{"compound": "Sb2Se2Te", "space_group": "Cm", "method": "r²SCAN+D3(BJ)", "mean atomic volume [A^3/atom]": 28.9, "experiment": "Sb2Se2Te (R3m): volume = 28.79 Å³/atom (diffraction)"}
{"compound": "K2Rb2OBr2", "space_group": "I4/mmm", "method": "BLYP+D3", "calculated E_gap [eV]": 0.92}
{"compound": "ordered AuGaTe1.5Se0.5", "space_group": "C2", "system": "(001) biaxial strain, ε∥ = -3.6%, ε⊥ = 0", "method": "PBEsol", "energy difference ΔE with respect to the unstrained lattice [meV atom⁻¹]": 31.25, "direction-averaged in-plane stress σip (positive for tension) [GPa]": -5.364}
{"compound": "HfAg2Cs2Se2S2", "space_group": "C2", "method": "rSCAN", "reciprocal of the direction-averaged inverse hole effective mass [m_0]": 0.869}
{"compound": "Hf3Zn2Sn", "space_group": "P4/mmm", "method": "LAK", "near-Fermi-level density of states (DOS, window half-width ≈ 0.2 eV) [states/eV per atom]": 0.633}
{"compound": "mercury indium selenide", "space_group": "P-42m", "method": "r2SCAN", "enthalpy of formation [eV atom⁻¹]": -0.59}
{"compound": "SnPbSe2", "space_group": "P4/mmm", "system": "biaxial ε∥ = +0.8%, (001) plane", "method": "PET-OMAD-S (machine-learned potential)", "remark": "without LO-TO splitting", "ω_max(Γ) [cm⁻¹]": 93}
{"compound": "NaScCdCl6", "space_group": "P3", "method": "SevenNet-l3i5 (machine-learned potential)", "remark": "doubtful: the cell is unstable against strain in DFT", "single-crystal elastic constant C11 [GPa]": 17.60, "single-crystal elastic constant C12 [GPa]": 24.22, "single-crystal elastic constant C13 [GPa]": 16.80, "single-crystal elastic constant C33 [GPa]": 92.24, "single-crystal elastic constant C44 [GPa]": 10.68}